Calculated properties

## Ta3Sn in Pm-3n, No. 223
r2SCAN+rVV10 results
density of states within about 0.4 eV of the Fermi level: 0.940 states/eV per atom

## Zr2Nb in P4/nmm
GGA-PBEsol results
density of states within about 0.4 eV of the Fermi level: 1.444 states/eV per atom

## Sr2Pd4Zn5 in Fmmm, No. 69, cadmium incorporated on the zinc sublattice (site 3 of 3), 1 of 15 replaced
r²SCAN results
density of states within about 0.4 eV of the Fermi level: 0.338 states/eV per atom

## TaNbW2 in Fm-3m, No. 225, neutral vacant tantalum site, 32-atom host supercell
r²SCAN results
density of states within about 0.4 eV of the Fermi level: 0.720 states/eV per atom

## TiPtCu4 in F-43m, Hf substituting for Ti, 1 in 4
GGA-PBEsol results
density of states within about 0.4 eV of the Fermi level: 0.486 states/eV per atom

## ScInAl in P-6m2, No. 187
revTPSS results
density of states within about 0.4 eV of the Fermi level: 0.438 states/eV per atom

## CaPt7Sb2P2 in I4/mmm, neutral Sb-on-Pt antisite (6-fold site), 24-atom cell
GGA-PBEsol results
remark: doubtful: the average over energy may be far from the value at the Fermi level itself, and can even change the other way
density of states within about 0.4 eV of the Fermi level: 0.360 states/eV per atom

## ScRuNiZn in F-43m, No. 216, hafnium incorporated on the scandium sublattice, 1 of 8 replaced
r²SCAN results
density of states within about 0.4 eV of the Fermi level: 0.593 states/eV per atom

## Pt9InSn2 in P4/mmm, No. 123
rev-vdW-DF2 results
density of states within about 0.4 eV of the Fermi level: 0.442 states/eV per atom

## Sc5TiAs6 in C2/m, No. 12, neutral vacant arsenic site (site 1 of 2), 36-atom host supercell
r²SCAN results
density of states within about 0.4 eV of the Fermi level: 0.365 states/eV per atom

## Sr3Ga8 in P-1, No. 2, neutral vacant gallium site (site 2 of 4), 44-atom host supercell
r2SCAN+SOC results
density of states within about 0.4 eV of the Fermi level: 0.386 states/eV per atom

## Ru3Co7Cu4 in P3m1, No. 156, palladium incorporated on the copper sublattice (next to 3 Co, 6 Cu and 3 Ru), with 25% palladium
GGA-PBEsol results
density of states within about 0.4 eV of the Fermi level: 0.984 states/eV per atom
spin polarisation near the Fermi level: -29.31 %
net spin moment of the cell: 10.78 μB
largest spin moment on one atom: 1.762 μB

## UFe4Al8 in C2/m, No. 12
DFT-LDA results
density of states within about 0.4 eV of the Fermi level: 1.056 states/eV per atom
spin polarisation near the Fermi level: 21.84 %
largest spin moment on one atom: 1.191 μB
observed: UFe4Al8 (I4/mmm): ordered moment 1.08 μB (single crystal, for Fe, 4.2 K, single-crystal neutron diffraction)

## PtPd3Au2 in P4/mmm, No. 123, neutral platinum on the gold site, 24-atom host supercell
r2SCAN-L results
density of states within about 0.4 eV of the Fermi level: 1.173 states/eV per atom

## Ti2Pt2S3Se5 in Pm, As substituting for S (site 3 of 3), 1 in 6
HSE06+D3(BJ) results
density of states within about 0.4 eV of the Fermi level: 0.191 states/eV per atom

## Hf6VCN6 in I4/mmm, No. 139
EV93 results
density of states within about 0.4 eV of the Fermi level: 0.380 states/eV per atom

## Mg5Al9 in R-3m, neutral Mg interstitial, 56-atom cell
HISS results
density of states within about 0.4 eV of the Fermi level: 0.330 states/eV per atom

## HfZr3CN3 in P4mm, No. 99
OFR2 results
density of states within about 0.4 eV of the Fermi level: 0.297 states/eV per atom

## Mo3Ir in Pm-3n
HSEsol results
density of states within about 0.4 eV of the Fermi level: 0.898 states/eV per atom

## Mo4Pt3Ag in Cmm2, neutral Ag vacancy, 32-atom cell
r²SCAN results
density of states within about 0.4 eV of the Fermi level: 0.657 states/eV per atom

## tetragonal ZnV2O4, sodium incorporated on the vanadium sublattice, 1 of 8 replaced
HSE results
remark: not the ground state
density of states within about 0.4 eV of the Fermi level: 0.002 states/eV per atom
net spin moment of the cell: 12 μB
largest spin moment on one atom: 1.631 μB

## Cu3SiTe4 in I-42m, No. 121, cobalt incorporated on the copper sublattice (site 2 of 2), 1 of 12 replaced
r²SCAN results
density of states within about 0.4 eV of the Fermi level: 0.391 states/eV per atom
spin polarisation near the Fermi level: 5.14 %
net spin moment of the cell: 2.467 μB
largest spin moment on one atom: 2.192 μB

## Ir4Cu3O12 in Im-3, No. 204, rhodium incorporated on the iridium sublattice, 1 of 8 replaced
r²SCAN results
remark: doubtful
density of states within about 0.4 eV of the Fermi level: 0.581 states/eV per atom
spin polarisation near the Fermi level: 6.71 %
net spin moment of the cell: 6.546 μB
largest spin moment on one atom: 0.376 μB

## ZrSnTe4 in Imma, No. 74
OFR2 results
density of states within about 0.4 eV of the Fermi level: 0.512 states/eV per atom

## IrCo6 in P-6m2, No. 187
GGA-PBEsol results
density of states within about 0.4 eV of the Fermi level: 1.095 states/eV per atom
spin polarisation near the Fermi level: -26.69 %
largest spin moment on one atom: 1.676 μB

## Sc2Al in P63/mmc, No. 194
SCAN results
density of states within about 0.4 eV of the Fermi level: 1.041 states/eV per atom

## VZn3Ga3 in R-3m, No. 166, lithium incorporated on the zinc sublattice, 1 of 12 replaced
GGA-PBEsol results
density of states within about 0.4 eV of the Fermi level: 0.272 states/eV per atom

## Ga2Al3O8 in C2/m, No. 12, nitrogen incorporated on the oxygen sublattice (site 1 of 3), 1 of 16 replaced
mBEEF results
density of states within about 0.4 eV of the Fermi level: 0.459 states/eV per atom

## ScZr3Zn8 in P3m1, No. 156, neutral zinc on the zirconium site (next to 3 Sc, 12 Zn and 1 Zr), 36-atom host supercell
r²SCAN results
density of states within about 0.4 eV of the Fermi level: 0.739 states/eV per atom

## CrNi7 in P4/mmm, No. 123, neutral vacant nickel site (site 2 of 3), 32-atom host supercell
GGA-PBEsol results
density of states within about 0.4 eV of the Fermi level: 1.584 states/eV per atom
net spin moment of the cell: 0.293 μB
largest spin moment on one atom: 1.217 μB

## Fe2PtPdSi2 in P4mm, Os substituting for Fe, 1 in 8
BEEF-vdW results
density of states within about 0.4 eV of the Fermi level: 0.607 states/eV per atom
spin polarisation near the Fermi level: -61.14 %
net spin moment of the cell: 14.43 μB
largest spin moment on one atom: 2.143 μB

## Ti2Pt9In in P4/mmm, No. 123, neutral vacant platinum site (site 4 of 4), 24-atom host supercell
optB88-vdW results
density of states within about 0.4 eV of the Fermi level: 0.451 states/eV per atom